First-principles data

- LaPmO2Br2 in #99: HSE06 (remark: 4f levels left out) calculated least direct gap 5.35 eV
- BaSrTi2O6 in I4mm: GW (G0W0@r2SCAN) calculated least direct gap 3.56 eV, quasiparticle weight at valence top 0.74, quasiparticle weight at conduction bottom 0.75, calculated band gap with spin-orbit coupling 3.56 eV, calculated least direct gap with spin-orbit coupling 3.56 eV; vs experimental value: Ba0.5Sr0.5TiO3 (alloy, Pm-3m): optical gap = 3.2 eV (film, spin-coated at 8000 rpm on Si, annealed at 850 C, Tauc plot from reflectance); BaSrTi2O6 (alloy, Pm-3m): smallest direct gap = 3.96 eV (film, optical transmittance)
- C10H12AgN7O3 in #2: HSE06 calculated least direct gap 3.82 eV, calculated band gap with spin-orbit coupling 3.77 eV
- hexagonal diamond Si in P63/mmc: GW (G0W0@r2SCAN) calculated least direct gap 1.87 eV, quasiparticle weight at valence top 0.77, quasiparticle weight at conduction bottom 0.79; vs experimental value: Si (phase not stated): smallest direct gap = 3.4 eV (4 K)
- BaMnP2O7 in #2: HSE06 calculated least direct gap 5.61 eV
- Ba3SrSi2 in Pmc21: HSE06 calculated least direct gap 0.59 eV, calculated band gap with spin-orbit coupling 0.60 eV
- AgNiIrF6 (silver nickel iridium fluoride) in #163: HSE06 calculated least direct gap 3.89 eV, calculated band gap with spin-orbit coupling 3.57 eV
- CsNaAl2Cl8 (cesium sodium aluminum chloride) in #148: r2SCAN+rVV10 calculated least direct gap 6.26 eV
- CsPa2Br8 (cesium protactinium bromide) in #2: HSE06 calculated least direct gap 1.67 eV
- Sr2PtNpO6 (strontium platinum neptunium oxide) in #12: HSE06 calculated least direct gap 2.29 eV
- SrInPuCl6 (strontium indium plutonium chloride) in #163: r2SCAN+rVV10 calculated least direct gap 1.11 eV, calculated band gap with spin-orbit coupling 0.95 eV
- MgMoF5 (magnesium molybdenum fluoride) in #14: HSE06 calculated least direct gap 4.00 eV
- LaCuZr2N4 (lanthanum copper zirconium nitride) in #63: HSE06 calculated least direct gap 0.92 eV, calculated band gap with spin-orbit coupling 0.88 eV
- Ba3WN4 (barium tungsten nitride) in #62: HSE06 calculated least direct gap 3.14 eV, calculated band gap with spin-orbit coupling 3.11 eV, calculated least direct gap with spin-orbit coupling 3.14 eV
- Ta8O13(SO4)8 in #148: HSE06 calculated least direct gap 2.14 eV, calculated band gap with spin-orbit coupling 2.02 eV
- FePO4 in #186: r2SCAN+U calculated least direct gap 3.09 eV
- Cs2TlAlF6 in Fm-3m: HSE06 calculated least direct gap 7.02 eV, calculated band gap with spin-orbit coupling 6.11 eV, calculated least direct gap with spin-orbit coupling 6.53 eV
- KAc2PaSe6 in R3: HSE06 calculated least direct gap 2.94 eV, calculated band gap with spin-orbit coupling 2.67 eV, calculated least direct gap with spin-orbit coupling 2.70 eV
- K2CuUCl8 (potassium copper uranium chloride) in #10: r2SCAN+U calculated least direct gap 0.22 eV, calculated band gap with spin-orbit coupling 0.14 eV
- TlYbS2 (thallium ytterbium sulfide) in #166: HSE06 calculated least direct gap 1.40 eV
- V2Br3Cl3 in #1: r2SCAN+U+rVV10 calculated least direct gap 1.49 eV
- CoSb2Se4 in #12: HSE06 calculated least direct gap 1.49 eV, calculated band gap with spin-orbit coupling 1.26 eV
- LaAu(CO3)2 in C2/c: r2SCAN calculated least direct gap 4.27 eV, calculated band gap with spin-orbit coupling 4.02 eV
- C6H4N8O3 in #15: r2SCAN+rVV10 calculated least direct gap 2.73 eV